Benchmark for rhombohedral Cr2Se3 (R-3)

Transverse speed of sound: lab: 2.5 km/s (polycrystal, quoted from Zhang et al.) | calculated: r²SCAN 2.77 km/s
Lattice constant a: lab: 6.25 Å (diffraction) | calculated: r²SCAN 6.334 Å; GGA-PBEsol 6.239 Å; GGA-PBE 6.345 Å
Longitudinal speed of sound: lab: 4.098 km/s (polycrystal, quoted from Zhang et al.); 4.1 km/s | calculated: r²SCAN 4.64 km/s
Volume: lab: 19.49 Å³/atom (diffraction) | calculated: r²SCAN+rVV10 20.11 Å³/atom; PET-OMat-S (machine-learned potential) 20.64 Å³/atom; SevenNet-l3i5 (machine-learned potential) 20.56 Å³/atom; GGA-PBEsol 19.32 Å³/atom; GGA-PBE 20.47 Å³/atom; r²SCAN 20.48 Å³/atom
Lattice constant c: lab: 17.38 Å (rhombohedral, NiAs-derived, hexagonal setting) | calculated: GGA-PBEsol 17.19 Å; r²SCAN 17.66 Å; GGA-PBE 17.62 Å